First-principles data

Within HSE06, Pb$_{2}$Li$_{2}$YCa (P$\bar{3}$m1) (keeping the CaYLi$_{2}$Sn$_{2}$ lattice) is found to have a DOS within ~0.2 eV of E$_{F}$ of 0.373 states/eV per atom.
Within r²SCAN, GaV$_{2}$S$_{4}$ (I4$_{1}$/amd) (+2% axial strain in the [110] direction) is found to have a DOS within ~0.4 eV of E$_{F}$ of 0.450 states/eV per atom, a maximum site-projected spin moment of 2.066 μB, a strain energy per atom of 2.323 meV atom⁻¹ and a uniaxial stress σ (positive in tension) of 1.942 GPa.
Within rev-vdW-DF2, Ge2Bi2S5 (P-3m1) is found to have a formation energy per atom of -0.41 eV/atom.
NbNi7 (Fm-3m) was studied in LDA (remark: doubtful), where its atomic volume equals 10.9 Å3/atom.
HfSiO4 (I41/amd) (+1.5% uniaxial strain along [110], other dimensions held) was studied in PET-OMAD-S (machine-learned potential), where its strain energy per atom equals 2.157 meV atom⁻¹ and its uniaxial stress σ (positive in tension) equals 4.258 GPa.
Within SOGGA, Ag$_{5}$PO$_{4}$F$_{2}$ (Amm2) (+3% axial strain in the [100] direction) is found to have an atomic volume of 13.3 Å3/atom.
C$_{6}$Cl$_{2}$N$_{2}$S$_{4}$ (P2$_{1}$/c) was studied in HISS, where its calculated minimum direct band gap equals 1.612 eV.
Mg2GeSiO6 (Cc) was studied in r2SCAN+rVV10, where its calculated band gap equals 4.12 eV.
BSiSbN$_{4}$ (R3) was studied in r²SCAN, where its harmonic average of the effective mass of holes over crystal directions equals 1.547 m0.
Within PBEsol, Ni$_{3}$Fe$_{8}$Mn (Pmmm) (at 5 GPa) is found to have an atomic volume of 10.9 Å3/atom.
Ga3Al5PAs7 (Pm) (-0.8% uniaxial strain along [001]) was studied in HSE06, where its calculated band gap equals 1.91 eV.
V2Al (Fmmm) was studied in PET-OMat-S (machine-learned potential), where its bulk modulus equals 151 GPa.
Within SCAN, C5H12O4 (I-4) is found to have a harmonic average of the effective mass of holes over crystal directions of 2.987 m0.
CO$_{2}$ (Fm$\bar{3}$m) was studied in r²SCAN (remark: doubtful: it includes the strain energy of another functional's geometry), where its formation energy per atom equals 2.49 eV/atom.
Within HSE06, SiSn (P3m1) is found to have a calculated minimum direct band gap of 1.042 eV.
Pb$_{3}$O$_{4}$ (P4$_{2}$/mbc) (+1% (100) biaxial strain) was studied in PBEsol, where its electron band mass equals 0.36 m0.
Within GLLB-SC, Li7TaO6 (R3) (+1% biaxial strain in the (10-10) plane) is found to have a calculated band gap of 7.39 eV.
Within MACE-MPA-0 (machine-learned potential), LaV2Si2C (P4/mmm) is found to have a softest optical mode frequency at q = 0 (negative if unstable) of 110.7 cm-1.
Sr$_{6}$AsP$_{2}$At$_{3}$ (C2/c) was studied in PET-MAD-S 1.6 (machine-learned potential), where its transverse acoustic velocity v$_{T}$ in polycrystalline form equals 1.735 km/s and its Debye characteristic temperature from elastic data equals 172.1 K.
Within PBEsol, Mo$_{6}$AlNb (P4/mmm) (+1.5% (001) biaxial strain) is found to have a DOS within ~0.2 eV of E$_{F}$ of 0.893 states/eV per atom, a strain energy per atom of 7.729 meV atom⁻¹ and an average of the two in-plane principal stresses (tension taken as positive) of 5.347 GPa.
Within HSE06, Cu$_{4}$MoTi$_{5}$ (P4/mmm) is found to have a DOS within ~0.2 eV of E$_{F}$ of 0.553 states/eV per atom, a spin polarization near E$_{F}$ of -4.19 % and a maximum site-projected spin moment of 1.032 μB.
Within PET-OMAD-S (machine-learned potential), InZnSr (C2/m) (remark: without LO-TO splitting) is found to have a maximum zone-center phonon frequency (no LO-TO splitting) of 155 cm-1.
Within mBEEF, Cu$_{2}$SrSiS$_{4}$ (P$\bar{4}$2c) (at 1.5 GPa) is found to have a calculated minimum direct band gap of 1.353 eV. When Cu2SrSiS4 (P31) at ambient pressure is measured, the smallest direct gap is 3.4 eV (powder, diffuse reflectance).
IrMnSrAs$_{2}$ (F222) (-0.8% axial strain in the [001] direction) was studied in PBEsol, where its distance from iridium to the furthest atom in its first coordination sphere equals 2.435 Å and its mean transverse strain ε$_{trans}$ equals 0.264 %.
Within PBEsol, GaMn$_{4}$Ge$_{3}$ (R3) (+2.4% (10$\bar{1}$0) biaxial strain) is found to have a DOS within ~0.2 eV of E$_{F}$ of 0.723 states/eV per atom, a spin polarization near E$_{F}$ of 8.84 %, a maximum site-projected spin moment of 1.924 μB, a strain energy per atom of 9.227 meV atom⁻¹ and an average of the two in-plane principal stresses (tension taken as positive) of 5.250 GPa.
Within r²SCAN, Rh8Ge (I4/mmm) (+1.5% biaxial strain in the (110) plane) is found to have a strain along the (110) plane normal of -2.029 %.
Sn$_{2}$Ru (Fm$\bar{3}$m) was studied in HSE12s, where its atomic volume equals 20.7 Å3/atom. As measured, Sn2Ru (I4/mcm) has a volume of 19.37 Å³/atom (diffraction).
Within PBEsol+DMFT, Ga$_{7}$Ni$_{2}$Sc (I4/mmm) (keeping the ScPt$_{2}$Ga$_{7}$ lattice) is found to have a largest paramagnetic-state d-shell local moment at long times of 0.009 μB, a max. d-shell μ$_{inst}$ of 0.991 μB and an effective mass enhancement of 1.069.
Al$_{3}$NiIn$_{3}$Ge$_{2}$ (P$\bar{6}$2m) was studied in r²SCAN, where its bulk modulus equals 76 GPa.
Within B3PW91, Fr2Sb3 (Fmmm) (remark: doubtful) is found to have a calculated band gap of 0.96 eV.
C20H8I2Mn2O8S2 (P-1) was studied in LDA, where its atomic volume equals 12.6 Å3/atom.
AlFeCo (I4mm) was studied in MACE-MPA-0 (machine-learned potential), where its atomic volume equals 12.0 Å3/atom.